First-principles data

[r2SCAN+D4, with HSE06's ε∞] barium gadolinium niobate double perovskite [I4/m]: low-frequency dielectric constant = 44.3 [measured: static permittivity = 40 (Hakki-Coleman resonator)]
[GLLB-SC] InP (indium monophosphide), on the r2SCAN+rVV10 structure: calculated smallest direct gap = 1.44 eV [measured: band gap = 1.42 eV (zincblende, direct)]